We ran AM05 on CsCl-type MnNi and found that its computed E$_{g}$ is 0.00 eV. Experiment gives MnNi (L1_0, P4/mmm) a band gap of 0 eV (a metal, no gap). We ran PET-OMat-S (machine-learned potential) on Ti$_{2}$Ru$_{2}$CN in No. 6 (remark: without LO-TO splitting) and found that its highest optical phonon frequency at Γ is 659 cm^-1. We ran r2SCAN-L on Pb$_{2}$Cu$_{2}$ScCa in No. 164 and found that its average DOS within approximately ±0.2 eV of the Fermi level is 0.439 states/eV per atom. When InSc$_{2}$Sb in No. 166 is calculated with HSE06, the incompressibility is 61 GPa. When KSe$_{4}$S$_{4}$ in No. 82 is calculated with HSE06, the volume is 34.0 Å³/atom. When KRbZnSe2 in Ima2 is calculated with HSE06, the formation energy is -1.16 eV per atom. When InSr$_{2}$NaI$_{4}$Br$_{2}$ in No. 1 is calculated with GGA-PBEsol, the computed E$_{g}$ is 3.11 eV. When RuCaSi$_{2}$ in No. 123 is calculated with GGA-PBEsol, the average DOS within approximately ±0.2 eV of the Fermi level is 0.658 states/eV per atom, the average electron speed at the Fermi level is 3.160 10⁵ m/s, the Hill shear modulus is 62.93 GPa, the Young's modulus E in the Hill approximation is 160.0 GPa, the C$_{11}$ is 194.0 GPa and the C$_{12}$ is 56.51 GPa. We ran PET-MAD-S 1.6 (machine-learned potential) on ordered In$_{0.75}$Ga$_{0.25}$Bi in No. 215 and found that its volume is 36.8 Å³/atom. When Ga$_{4}$CuAu in No. 123 is calculated with LAK, the formation energy is -0.12 eV per atom. We ran HISS on 1T-PdSe2 in P-3m1 (remark: without LO-TO splitting) and found that its highest optical phonon frequency at Γ is 266 cm^-1. In the lab, PdSe2 (orthorhombic puckered pentagonal layered, Pbca) shows a highest zone-centre phonon of 271.5 cm⁻¹ (300 K, Raman). When Al$_{4}$CuPtZr$_{2}$ in No. 38 is calculated with r²SCAN, the formation energy is -0.72 eV per atom. When Cs3RbCa4As2Sb2 in I4mm is calculated with vdW-DF2, the effective mass of electrons is 0.21 mₑ. We ran GGA-PBEsol on Sr$_{2}$GeS$_{4}$ in No. 11 and found that its volume is 24.4 Å³/atom. When GaAgRbF$_{5}$ in No. 47 (using the RbKGaF$_{5}$ cell parameters) is calculated with HSE06+BSE, the binding energy E$_{bind}$ of the lowest momentum-direct exciton is 2.982 eV. We ran r2SCAN+rVV10 on CrSe$_{2}$ in No. 166 and found that its magnetic moment per atom is 0.76 μB per atom. We ran GGA-PBEsol on IrKF$_{6}$ in No. 166 and found that its incompressibility is 17 GPa. We ran MS-PBEl on VTa$_{2}$CN$_{2}$ in No. 6 and found that its average DOS within approximately ±0.2 eV of the Fermi level is 0.273 states/eV per atom. We ran r²SCAN on CaTiV2O8 in I-4m2 (on the lattice of CaZrV2O8) and found that its average nearest-neighbor distance is 1.809 Å and its mean Ti-site bond distance (CN = 8) is 2.196 Å. We ran LDA on Al$_{3}$PSb$_{2}$ in No. 156 and found that its formation energy is -0.27 eV per atom. We ran PET-OMAD-S (machine-learned potential) on ordered In$_{0.25}$Al$_{0.75}$P$_{0.5}$Sb$_{0.25}$As$_{0.25}$ in No. 8 and found that its formation energy is -0.31 eV per atom. When HgSb$_{2}$Se$_{2}$Cl$_{2}$ in No. 12 is calculated with optB88-vdW, the formation energy is -0.62 eV per atom. When AgCsS in No. 194 is calculated with GGA-PBEsol, the effective mass of electrons is 0.10 mₑ. When ordered In$_{0.5}$Al$_{0.5}$O in No. 194 is calculated with vdW-DF2, the Hill shear modulus is 68.90 GPa, the Young's modulus E in the Hill approximation is 170.7 GPa, the C$_{11}$ is 225.8 GPa, the C$_{12}$ is 80.89 GPa, the C$_{13}$ is 9.84 GPa and the C$_{33}$ is 329.0 GPa.